[DFT (PBE)] NbTaV2O8 (Pm), +1% biaxial strain in the (001) plane: longest distance from Ta to its first shell of neighbours = 2.154 Å, strain normal to the (001) plane = -1.169 %
[CHGNet 0.3.0 (machine-learned potential)] orthorhombic K2BaSi4 (No. 46), +2.4% strain along [010], no Poisson relaxation (remark: doubtful: it relaxed to a cell whose proportions differ from the given one's by over 8%): energy relative to the unstrained cell = 1.239 meV/atom, uniaxial stress, positive in tension = 0.533 GPa
[DFT (PBEsol)] corundum-type In2O3 (R-3c) (remark: doubtful): hole mass (harmonic mean over directions) = 1.652 m_e
[DFT (PBEsol)] rhombohedral Ag5NBr2 (No. 166): volume = 19.8 Å³/atom
[optB88-vdW] monoclinic Sc2GaAlO6 (No. 8) (remark: doubtful): hole mass (harmonic mean over directions) = 1.778 m_e
[DFT (PBEsol)] α-quartz SiO2 (P3221): volume = 12.8 Å³/atom; vs measured: volume = 12.58 Å³/atom (diffraction)
[DFT (PBEsol)] tetragonal KBiZr2O6 (No. 123): computed smallest direct gap = 2.587 eV
[DFT (PBE)] cubic Hg3NF3 (No. 221): density of states within about 0.2 eV of the Fermi level = 0.106 states/eV per atom